{"formula": "trigonal SnSi15", "sg": "P3m1", "xc": "r²SCAN", "lattice constant a [Å]": 3.878, "lattice constant c [Å]": 25.73}
{"formula": "monoclinic Pt3Cu", "sg": "C2/m", "xc": "r²SCAN", "lattice constant a [Å]": 4.742, "lattice constant b [Å]": 2.738, "lattice constant c [Å]": 9.055}
{"formula": "triclinic Pt5Cu4", "sg": "P1", "xc": "r²SCAN", "lattice constant a [Å]": 4.672, "lattice constant b [Å]": 4.675, "lattice constant c [Å]": 5.986}
{"formula": "tetragonal MnFe2Rh9", "sg": "P4/mmm", "xc": "r²SCAN", "remark": "not the ground state", "lattice constant a [Å]": 3.784, "lattice constant c [Å]": 11.38}
{"formula": "triclinic RhSnS", "sg": "P-1", "xc": "r²SCAN", "lattice constant a [Å]": 6.209, "lattice constant b [Å]": 6.233, "lattice constant c [Å]": 6.264}
{"formula": "triclinic Ca2Mn2O2SSe", "sg": "P1", "xc": "HSE06", "lattice constant a [Å]": 5.883, "lattice constant b [Å]": 7.057, "lattice constant c [Å]": 7.654}
{"formula": "monoclinic Tl5InS4", "sg": "C2/m", "xc": "r2SCAN+rVV10", "lattice constant a [Å]": 17.73, "lattice constant b [Å]": 3.955, "lattice constant c [Å]": 8.230, "density [g/cm³]": 7.665, "mean distance to the nearest neighbour [Å]": 2.776, "β of the conventional cell [°]": 108.3}
{"formula": "orthorhombic CsUCuSe3", "sg": "Cmcm", "xc": "PBEsol", "lattice constant a [Å]": 4.035, "lattice constant b [Å]": 15.81, "lattice constant c [Å]": 10.50, "observed": "a = 4.144 Å (153 K, on the paper's own axes)"}
{"formula": "monoclinic Al3N2P", "sg": "Cm", "case": "Si substituting for Al (SiAl) (site 5 of 6), 1 in 36", "xc": "r²SCAN", "lattice constant a [Å]": 12.46, "lattice constant b [Å]": 3.345, "lattice constant c [Å]": 7.967, "mean distance from the doped site to its 2 nearest neighbours [Å]": 1.769, "change in volume per atom [%]": 0.114}
{"formula": "YCuS2", "sg": "P21/c", "case": "Zr substituting for Y, 1 in 8", "xc": "r²SCAN", "lattice constant a [Å]": 6.352, "lattice constant b [Å]": 6.964, "lattice constant c [Å]": 6.701, "mean distance from the doped site to its 11 nearest neighbours [Å]": 2.933, "change in volume per atom [%]": -1.094}
{"formula": "monoclinic Ag2SnBiTe4", "sg": "P2/m", "xc": "r²SCAN", "lattice constant a [Å]": 7.449, "lattice constant b [Å]": 4.339, "lattice constant c [Å]": 7.550}
{"formula": "orthorhombic InAl2As3", "sg": "Cmc2_1", "case": "Se substituting for As (SeAs) (next to 3 Al and 1 In), 5.56% Se", "xc": "r²SCAN", "lattice constant a [Å]": 12.37, "lattice constant b [Å]": 7.125, "lattice constant c [Å]": 6.727, "mean distance from the doped site to its 4 nearest neighbours [Å]": 2.601, "change in volume per atom [%]": 0.661}